C10H10N4 (P-1): calculated and measured properties

Volume
- experiment: 9.65 Å³/atom (298 K, diffraction)
- calculated, r²SCAN+rVV10: 8.86 Å³/atom